Calculated properties

Q: What does hybrid DFT (HSE06) give for 3C-SiC [F-43m] (+1.5% biaxial strain in the (110) plane, other dimensions held)?
A: The computed lowest direct band-gap energy E_dir is 5.528 eV.
As measured, unstrained SiC (cubic, F-43m) has a smallest direct gap of 6.0 eV (300 K).

Task: estimate the vdW-DF-cx result for Ba₄SbTe₂Br [I4/mmm] (remark: without LO-TO splitting).
Answer: ω_max(Γ) 120 cm^-1

Q: What does DFT-PBEsol give for ordered In₀.₂₅Al₀.₇₅P₀.₅As₀.₅ [R3m] (under 2 GPa pressure)?
A: The static dielectric constant ε_0 is 11.6.

Task: estimate the GFN1-xTB (tight binding) result for B₄P₃Sb [P3m1] (+1% uniaxial deformation along [11̄00]).
Answer: computed lowest direct band-gap energy E_dir 1.475 eV

Task: estimate the DFT (r2SCAN) result for Sc₆P₃TeSe₂ [C2/m].
Answer: theoretical density 4.397 g/cm³, average nearest-neighbor distance ⟨d_NN⟩ 2.648 angstrom, unit cell dimension a 6.640 angstrom, unit-cell parameter b 11.49 angstrom, unit cell dimension c 6.786 angstrom and β (conventional cell) 109.1 degrees

Task: estimate the rVV10 result for WHfS₂Te₂ [P6̄m2] (remark: without LO-TO splitting).
Answer: ω_max(Γ) 357 cm^-1

Task: estimate the DFT (r2SCAN) result for BeTe [P42/mnm].
Answer: computed bandgap 2.31 eV
In the lab, BeTe (F-43m) shows a band gap of 2.8 eV.

Q: What does hybrid DFT (HSE06) give for Cu₃SbS₄ [P4̄3m]?
A: The E_f is -0.32 eV atom⁻¹.
In experiments on Cu3SbS4 (I-42m), the formation enthalpy is -248 kJ/mol (powder, 298 K, EMF).

Task: estimate the HISS result for Cu2Ge [Fm-3m] (remark: without LO-TO splitting).
Answer: ω_max(Γ) 218 cm^-1

Q: What does SevenNet-0 (machine-learned potential) give for ordered AlP₀.₂As₀.₂Sb₀.₆ [R3m]?
A: The E_f is -0.29 eV atom⁻¹.

Q: What does SCAN give for Ca₃Sr₂BaAs₆ [R32]?
A: The E_f is -1.25 eV atom⁻¹.

Task: estimate the DFT-PBEsol result for Al₄In₃P₄As₃ [R3m] (remark: without LO-TO splitting).
Answer: ω_max(Γ) 444 cm^-1

Task: estimate the DFT (r2SCAN) result for Co₄N [Pm3̄m].
Answer: unit cell dimension a 3.705 angstrom, theoretical density 8.152 g/cm³, average nearest-neighbor distance ⟨d_NN⟩ 2.006 angstrom and Co–neighbour distance averaged over the 2 closest atoms 2.044 angstrom
Experiment gives it a = 3.738 Å.

Q: What does hybrid DFT (HSE06) give for NbRbO₃ [R3m] (constrained to the KNbO₃ lattice)?
A: The computed bandgap is 3.86 eV.

Task: estimate the DFT-PBEsol result for BaRaZrSnO6 [F-43m].
Answer: relative permittivity ε_r (electronic contribution, averaged over directions) 4.705, static refractive index n(0) averaged over directions 2.169 and optical birefringence (extraordinary minus ordinary) 0.000

Task: estimate the DFT-PBEsol result for PdRhLa₂ [Amm2].
Answer: DOS within ~0.2 eV of E_F 0.600 states/eV per atom, ⟨v_F⟩ 5.079 10⁵ m/s, polycrystalline shear modulus in the Voigt-Reuss-Hill approximation 19.28 GPa, VRH-averaged elastic modulus E 53.65 GPa, free-carrier plasma energy averaged over all directions 4.495 eV and ρ_0λ averaged over transport directions 13.76 10⁻¹⁶ Ω m²

Task: estimate the hybrid DFT (HSE06) result for Ga₂Au₂GdSr [P3̄m1].
Answer: net magnetization 1.21 μB per atom

Q: What does hybrid DFT (HSE06) give for GaAlMg₃O₆ [R3m]?
A: The computed bandgap is 4.81 eV.

Task: estimate the DFT-PBEsol result for Rb₂PoBr₆ [I4/m].
Answer: second-order elastic constant C13 8.66 GPa, second-order elastic constant C33 17.15 GPa, second-order elastic constant C44 3.60 GPa, ν (Hill average) 0.338, aggregate compressional wave velocity V_P 1.910 km/s and isotropic aggregate V_S 0.944 km/s

Q: What does hybrid DFT (HSE06) give for TaLu₃O₇ [C222₁] (constrained to the La₃TaO₇ lattice)?
A: The computed lowest direct band-gap energy E_dir is 5.085 eV.

Q: What does DFT-PBEsol give for Al₂Ga₃InN₆ [P4̄m2]?
A: The static dielectric constant ε_0 is 10.5.

Q: What does RPA@r2SCAN give for YCuS2 [R-3m]?
A: The E_f is -1.63 eV atom⁻¹.

Task: estimate the DSH result for LuOBr [P4/nmm] (on the lattice of LaOBr).
Answer: computed lowest direct band-gap energy E_dir 5.341 eV

Task: estimate the DFT (r2SCAN) result for SnPb₃S₄ [C2/m] (+1.5% (001) biaxial strain, out-of-plane dimension fixed).
Answer: computed bandgap 0.40 eV